Calculated properties

Formula; Space group; Case; measured; Functional; Remark; Result
h-BN; P6₃/mmc; +3% biaxial strain in the (0001) plane; unstrained BN (hexagonal, P63/mmc): band gap 6.0 eV (direct); r2SCAN+rVV10; -; calculated energy band gap 3.86 eV
Cr₂Fe₂BaO₈; R3̄; -; -; PBE+U; -; formation energy from the elements -2.08 eV/atom
ZrPdSn; F-43m; -; -; GGA-PBE; doubtful: the cell isn't fully relaxed; "VRH shear modulus G 56.38 GPa; VRH-averaged elastic modulus E 146.2 GPa; second-order elastic constant C11 182.4 GPa; second-order elastic constant C12 88.38 GPa; second-order elastic constant C44 63.64 GPa; ν_VRH 0.296"
GeSiO4; P1; P1 order with 50% unlike pairs; -; GGA-PBE; -; "lattice constant a 5.083 Å; lattice constant b 5.139 Å; unit-cell edge length c 17.00 Å"
skutterudite IrSb₃; -; -0.8% uniaxial strain along [111]; -; SevenNet-0 (machine-learned potential); -; lowest zone-centre optic mode frequency (negative when imaginary) 51.08 cm^-1
Ti₄LaCa₂LiO₁₂; I4/mmm; at 16 GPa; -; DFT-LDA; -; cell volume per atom 10.4 A^3/atom
B4N2AsP; P1; +2% uniaxial strain along [001]; -; GFN1-xTB (tight binding); -; cell volume per atom 10.3 A^3/atom
B₆P₅N; Cm; +4.5% shear strain between [100] and [010]; -; DFT-LDA; -; electron effective mass m* 0.36 m_0
HgMgS₂; P4̄m2; -; -; HSE; -; calculated Eg (direct) 2.032 eV
Al4Te2SeS; P3m1; -; -; PET-OMat-S+D3(BJ) (machine-learned potential); -; formation energy from the elements -0.48 eV/atom
Si; C2/m; -; Si (diamond, Fd-3m): highest zone-centre phonon 520.2 cm⁻¹ (single crystal, 298 K, Raman scattering); GFN1-xTB (tight binding); without LO-TO splitting; highest-frequency Γ mode without LO–TO splitting 464 cm^-1
HfGeO₄; Cmmm; +2% biaxial strain in the (001) plane, other dimensions held; -; LAK; -; electron effective mass m* 0.36 m_0
Zr₄Hf₂CB₅; P3m1; -1% uniaxial strain along [0001]; -; PET-OMat-S (machine-learned potential); -; cell volume per atom 14.2 A^3/atom
HfSr₂GeO₆; Fm3̄m; -; -; r²SCAN; -; formation energy from the elements -3.08 eV/atom
ZrTiO4; Cmmm; -1% biaxial strain in the (001) plane; unstrained ZrTiO4 (alloy, Pbcn): band gap 3.65 eV (diffuse reflectance at room temperature); HSE; -; calculated Eg (direct) 3.811 eV
ilmenite-type MnGeO₃; -; +2.4% biaxial strain in the (0001) plane, other dimensions held; -; GGA-PBE; -; magnetization M 0.00 μ_B/atom
Sc4InN5; I4/m; -; -; GGA-PBEsol; -; hole conductivity effective mass (directional harmonic mean) 0.444 m_0
alpha′-CoFe; -; -; ordered moment 2.9 μB (for Fe, ordered alloy, neutron diffraction and magnetometer); r²SCAN; -; "near-Fermi-level density of states (DOS, window half-width ≈ 0.2 eV) 0.363 states/eV per atom; mean carrier speed at the Fermi energy 5.714 10⁵ m/s; DOS spin polarization near EF -23.81 %; largest single-site spin moment (m_max) 3.045 μ_B"
AlInO₃; R32; -2.4% biaxial strain in the (10-10) plane; -; MACE-MPA-0+D3(BJ) (machine-learned potential); -; cell volume per atom 10.4 A^3/atom
hexagonal K₃Sb; -; -; -; GLLB-SC; -; electron effective mass m* 0.25 m_0
BiTeF; P6₃mc; -; -; r2SCAN+D3(BJ); without LO-TO splitting; highest-frequency Γ mode without LO–TO splitting 216 cm^-1
Pb₃Si₅C₄Ge₄; Pm; -; -; PET-OMat-S (machine-learned potential); -; lowest zone-centre optic mode frequency (negative when imaginary) 22.63 cm^-1
In₈P₇As; Cm; -1% biaxial strain in the (010) plane; -; r²SCAN; -; cell volume per atom 25.7 A^3/atom
Zn₈S₇Se; P3m1; -; -; HSE06@PBE; -; calculated Eg (direct) 2.958 eV